{"compound": "Na4Li2MnCl8", "space_group": "I4/mmm, no. 139", "method": "r²SCAN", "theoretical largest gap near E_F [eV]": 3.688, "theoretical energy of the lowest unoccupied state relative to the highest occupied state [eV]": 3.688}
{"compound": "TiW", "space_group": "Cmmm", "method": "r²SCAN+SOC", "remark": "doubtful: it includes the strain energy of another functional's geometry", "formation energy [eV/atom]": 0.0}
{"compound": "GeC", "system": "neutral vacant carbon site (Va_C) in a sheet, 32-atom supercell", "method": "HSE06+D3(BJ)", "remark": "doubtful", "theoretical largest gap near E_F [eV]": 0.765, "total magnetic moment per cell [μB]": 2}
{"compound": "ZrSnSe4", "space_group": "C2/m, no. 12", "method": "vdW-DF-cx", "theoretical bandgap energy [eV]": 0.0}
{"compound": "hcp Ge", "space_group": "P63/mmc", "system": "(0001) surface, 7.5 Å film", "method": "PW91", "theoretical bandgap energy [eV]": 0.0}
{"compound": "Cd2HgZn2Se3S2", "space_group": "Cm, no. 8", "method": "Stillinger-Weber (force field)", "Hill shear modulus [GPa]": 31.56, "Young's modulus E in the Hill approximation [GPa]": 81.58, "maximum zone-centre phonon frequency ω_max of the modelled cell [cm⁻¹]": 433.6, "energy relative to the composition-weighted average of Cd2HgZn2S5 and Cd2HgZn2Se5 in their Cm forms [meV per atom]": 3.821}
{"compound": "CoIrSi4(101) surface", "space_group": "P4/mmm, no. 123", "system": "6.4 Å thick film", "method": "vdW-DF", "vacuum work function [eV]": 5.0}
{"compound": "YGaAl2O6", "space_group": "R3", "method": "PBE", "cell volume per atom [Å³/atom]": 10}
{"compound": "MgHg2(101) surface", "space_group": "I4/mmm, no. 139", "system": "10.5 Å thick film", "method": "PBE", "vacuum work function [eV]": 4.2}
{"compound": "Cs2Ge2ICl2Br3", "space_group": "P1", "method": "PET-OMat-S+D3(BJ) (machine-learned potential)", "bulk modulus B_0 [GPa]": 13}
{"compound": "ordered Ta0.5Nb0.5Al3(010) surface", "space_group": "C2/m, no. 12", "system": "5.7 Å thick film", "method": "PBEsol", "surface formation energy [J/m^2]": 2.2}
{"compound": "Ba2Ti6O13", "space_group": "C2/m, no. 12", "method": "LDA", "remark": "doubtful", "density of states N(E) averaged over approximately E_F ± 0.4 eV [states/eV per atom]": 0.275}
{"compound": "WMoSi4", "space_group": "C2/m", "method": "LDA", "density of states N(E) averaged over approximately E_F ± 0.2 eV [states/eV per atom]": 0.084, "Hill shear modulus [GPa]": 197.3, "Young's modulus E in the Hill approximation [GPa]": 460.8}
{"compound": "HfMoSi2C4", "space_group": "P3m1, no. 156", "method": "LAK", "density of states N(E) averaged over approximately E_F ± 0.4 eV [states/eV per atom]": 0.230}
{"compound": "SiO2(110) surface", "space_group": "I-4, no. 82", "system": "12.5 Å thick film", "method": "PBE", "electron affinity (EA) [eV]": 4.4, "experiment": "SiO2 (amorphous): electron affinity = 0.9 eV (298 K)"}
{"compound": "PtTe", "space_group": "R-3m, no. 166", "system": "freestanding sheet, number of layers: 4", "method": "rev-vdW-DF2", "theoretical bandgap energy [eV]": 0.0, "experiment": "bulk PtTe (R-3m): band gap = 0 eV (a metal, no gap)"}